[PBE] Co2CSe (space group Pmn2_1, No. 31): density of electronic states g(E) within roughly 0.2 eV on either side of the Fermi level = 0.684 states/eV per atom
[PBE] Ga6Te2SeS3, ultrathin sheet: calculated band-gap energy = 1.70 eV
[PBEsol] ordered Hf0.5Ti0.5Si (space group P2_1/m, No. 11): density of electronic states g(E) within roughly 0.2 eV on either side of the Fermi level = 0.277 states/eV per atom
[BLYP] ZnCdBi4O12 (space group Pm) (remark: doubtful: it includes the strain energy of another functional's geometry): excess enthalpy over a mechanical mixture of Pmn21 ZnBi2O6 and Pmn21 CdBi2O6 = 6.050 meV atom⁻¹
[r2SCAN+D3(BJ)] cubic BAs (110), 10.2 Å film: ionization potential = 5.36 eV
[RPBE] Zr4TeS3Se4, ultrathin sheet (remark: doubtful: it includes the strain energy of another functional's geometry): formation enthalpy = -1.34 eV per atom
[HSE06@PBE] ZrO2 (space group P4_2/nmc, No. 137), neutral Zr vacancy, under -1.2% of biaxial strain in the (001) plane, 24-atom cell: calculated maximum gap around the Fermi energy = 3.422 eV, calculated HOMO-LUMO gap = 1.381 eV, net μ_spin per cell = 4 μ_B, largest local spin magnetic moment μ_spin = 0.406 μ_B; vs measured: undoped ZrO2 (tetragonal, P42/nmc): band gap = 5.8 eV
[HSE06] Al2S3 (0001) (space group R-3c, No. 167), 10.9 Å film: electron affinity χ = 5.45 eV
[PET-OMat-S+D3(BJ) (machine-learned potential)] 3R-MoSSe (space group R3m, No. 160), ultrathin sheet, 4 layers: cleavage energy Ecl = 0.56 J m⁻²
[MACE-MPA-0 (machine-learned potential)] MgGaAlO4 (space group Imma, No. 74): volume per atom = 10.2 Å3/atom
[PBE+D3(BJ)] WSSe (space group P3m1, No. 156), ultrathin sheet, 3 layers: cleavage energy Ecl = 0.64 J m⁻²
[PBE] ordered PtGe0.5Si0.5 (space group Pm, No. 6), Al substituting for Si (next to 2 Ge and 6 Pt), 25% Al: density of electronic states g(E) within roughly 0.4 eV on either side of the Fermi level = 0.246 states/eV per atom
[PET-MAD-S 1.6+D3(BJ) (machine-learned potential)] Janus SnSSe: highest Gamma-point phonon wavenumber of the calculated cell = 322.8 1/cm
[PBE] NbTaLiNaO6 (space group R3, No. 146): calculated band-gap energy = 4.23 eV
[PBE] AlGaInP3 (010) (space group Cm, No. 8), 8.0 Å film: average nearest-neighbor distance = 2.389 Å, vertical distance between the film's topmost and bottommost nuclei = 6.536 Å, separation of the closest pair of atoms = 2.339 Å
[PBEsol] NbPS (space group Immm, No. 71): theoretical density = 5.477 g/cm3, average nearest-neighbor distance = 2.450 Å, average distance between S and its 4 nearest neighbours = 2.569 Å; vs measured: density = 5.29 g/cm³ (powder)
[PET-MAD-S 1.6+D3(BJ) (machine-learned potential)] ordered In0.5Al0.5N (space group Cm, No. 8): volume per atom = 12.7 Å3/atom
[PBEsol] Sc2TiSiO7 (space group Cm), (010) surface, 8.7 Å film: electron affinity χ = 2.50 eV
[PBE+D4] ordered CsBr0.5I0.5 (space group P4/mmm, No. 123): volume per atom = 45.3 Å3/atom
[SevenNet-0 (machine-learned potential)] InF3 (space group R-3c, No. 167), Ga substituting for In, 1 in 8: substitution energy E_sub = -0.27 eV
[revPBE] ordered Cd0.5Hg0.5Se (space group P3m1, No. 156) (remark: doubtful: so small a gap may close between the k-points): calculated band-gap energy = 0.08 eV
[PBEsol] In3PAs2 (010) (space group Imm2, No. 44), 12.8 Å film: E_surf = 0.56 J m⁻²
[LDA+U] ilmenite TiNiO3: largest local spin magnetic moment μ_spin = 1.685 μ_B; vs measured: ordered moment = 2.25 μB (powder, for Ni, neutron diffraction)
[PBEsol] LiRuGa2, (110) film, about 11 Å thick, with Ge for the outermost Ga: density of electronic states g(E) within roughly 0.2 eV on either side of the Fermi level = 0.544 states/eV per atom